When titanium vanadium ruthenium oxide (TiV2RuO6) (R3) is calculated with PET-OMat-S (machine-learned potential), the lowest optical phonon at the zone centre (negative if imaginary) is 77.06 cm⁻¹.
We ran DFT (LDA) on a free-standing 2D crystal of Ta3S5Te (remark: doubtful) and found that its density of states within about 0.2 eV of the Fermi level is 0.336 states/eV per atom.
We ran DFT-r2SCAN on Ag2Cu2Al (R3m) and found that its density of states within about 0.2 eV of the Fermi level is 0.279 states/eV per atom.
We ran DFT-PBEsol on MoTe2 (Pnnm) and found that its volume is 23.1 Å³ per atom. In the lab, MoTe2 (P63/mmc) shows a volume of 24.96 Å³/atom (diffraction).
When ordered Ba0.5Sr0.5Ga2Te4 (C2) (+1.5% uniaxial strain along [001]) is calculated with DFT-PBEsol, the volume is 32.8 Å³ per atom.
When barium lanthanum niobium oxide (Ba2LaNbO6) (C2/m) (-0.75% biaxial strain in the (010) plane) is calculated with DFT-PBEsol, the mean electron effective mass is 0.77 electron masses.
We ran rigid-ion Morse (force field) on ZrSi2O6 (C222) (-4.5% biaxial strain in the (100) plane) and found that its volume is 16.9 Å³ per atom.
When RbAu (Pm-3m) (+1.5% biaxial strain in the (001) plane) is calculated with PET-OMat-S (machine-learned potential), the volume is 37.7 Å³ per atom. When unstrained RbAu (Pm-3m) is measured, the volume is 34.64 Å³/atom (diffraction).
When L12 Pt3Fe (Pm-3m) is calculated with DFT-PBE (remark: not the ground state), the density is 17.83 g/cm³, the mean distance to the nearest neighbour is 2.764 Å, the lattice constant a is 3.908 Å and the mean distance from the Pt site to its 12 nearest neighbours is 2.764 Å. In the lab, it shows a density of 18.42 g/cm³ (isoferroplatinum, calculated from X-ray cell) and a = 3.88 Å (L1_2).
When lead tetrafluoride (PbF4) (I4/mmm) is calculated with HSEsol, the calculated band gap is 3.83 eV.
We ran DFT-r2SCAN on Al3NPAs (P3m1) (+2% biaxial strain in the (0001) plane) (remark: without LO-TO splitting) and found that its highest zone-center phonon frequency is 693 cm⁻¹.
We ran DFT-PBEsol on Mg2Sn2STe3 (Pmmm) (+4.5% biaxial strain in the (001) plane, other dimensions held) and found that its mean distance to the nearest neighbour is 2.993 Å, its shortest distance from S to its first shell of neighbours is 2.901 Å and its longest distance from S to its first shell of neighbours is 3.177 Å.
We ran MACE-MPA-0+D3(BJ) (machine-learned potential) on SnZnS2 (Cm) (remark: doubtful: it relaxed to a cell whose proportions differ from the given one's by over 8%) and found that its shear modulus (Hill average) is 20.94 GPa, its Young's modulus (Hill average) is 54.35 GPa and its Poisson's ratio (Hill average) is 0.297.
We ran optB88-vdW on zirconium niobium carbide (ZrNb3C4) (R-3m) (+2% biaxial strain in the (0001) plane) and found that its density of states within about 0.2 eV of the Fermi level is 0.341 states/eV per atom.
We ran DFT (LDA) on intermetallic Ni3Sn2Bi2 (Cm) (-3% biaxial strain in the (010) plane) and found that its volume is 17.9 Å³ per atom.
When ZrO2 (C2/m) is calculated with DFT-PBE, the formation energy is -3.41 eV per atom. When ZrO2 (monoclinic, P21/c) is measured, the formation enthalpy is -261.5 kcal/mol (298 K).
We ran PET-OMat-S (machine-learned potential) on cobalt nickel silicide (Co3NiSi8) (Cmmm) (+2% uniaxial strain along [100]) and found that its volume is 13.0 Å³ per atom.
When niobium tungsten molybdenum sulfide (NbW2MoS8) (P3m1) is calculated with TPSS (remark: doubtful: it includes the strain energy of another functional's geometry), the formation energy is -0.84 eV per atom.
We ran DFT-r2SCAN on ordered CdS0.5Se0.5 (Pmn2_1) (remark: doubtful) and found that its mean electronic relative permittivity is 5.908 and its long-wavelength refractive index (mean over directions) is 2.431. When CdS0.5Se0.5 (alloy, P63mc) is measured, the refractive index is 2.35 (film, transmission).
When ScInN2 (R-3m) is calculated with PBE+D2, the mean electron effective mass is 0.73 electron masses.
We ran DFT-r2SCAN on cesium nickel aluminum fluoride (CsNiAlF6) (Imma) and found that its net magnetic moment is 0.00 μB per atom.
When GaB2N2P (P3m1) (at 5 GPa) is calculated with HSE06@PBE, the calculated smallest direct gap is 2.373 eV.
When zinc bismuth titanium oxide (ZnBi2TiO6) (P4mm) is calculated with DFT-HSE06, the calculated smallest direct gap is 3.719 eV.
We ran DFT-r2SCAN on tetragonal calcium titanate (-3% uniaxial strain along [110], other dimensions held) and found that its hole mass (harmonic mean over directions) is 0.676 m_e, its energy relative to the unstrained cell is 12.02 meV/atom and its uniaxial stress, positive in tension is -11.31 GPa.
We ran DFT-PBEsol on MnP-type nickel germanide and found that its density of states within about 0.4 eV of the Fermi level is 0.310 states/eV per atom.
When Hf5SiN8 (I-4) is calculated with DFT-PBE, the lattice constant a is 7.435 Å, the lattice constant c is 6.652 Å, the density is 9.326 g/cm³ and the mean distance to the nearest neighbour is 1.931 Å.
We ran DFT-PBE on cobalt indium antimonide (Co2InSb) (P2_1) (at 4 GPa) and found that its lattice constant a is 4.964 Å, its lattice constant b is 4.951 Å, its lattice constant c is 5.011 Å, its density is 9.574 g/cm³ and its mean distance to the nearest neighbour is 2.539 Å.
When Ga3AlAs2Sb2 (P3m1) is calculated with DFT-PBE, the formation energy is -0.23 eV per atom.
We ran DFT-PBE on ordered Hf0.5Zr0.5N (P-6m2) (+3% biaxial strain in the (11-20) plane) and found that its lattice constant a is 3.231 Å, its lattice constant c is 5.633 Å, its density is 9.931 g/cm³, its mean distance to the nearest neighbour is 2.287 Å, its shortest distance from Zr to its first shell of neighbours is 2.315 Å and its longest distance from Zr to its first shell of neighbours is 2.384 Å.
When a sheet of TiS2 is calculated with DFT-PBEsol, the mean in-plane Young's modulus of the sheet is 85.09 N/m.
We ran PBE+D3(BJ) on InS (P-6m2) and found that its elastic constant C33 is 34.25 GPa and its elastic constant C44 is 11.10 GPa.
We ran PET-OMat-S (machine-learned potential) on GaAlNP (R3m) (at 10 GPa) and found that its lowest optical phonon at the zone centre (negative if imaginary) is 111.9 cm⁻¹.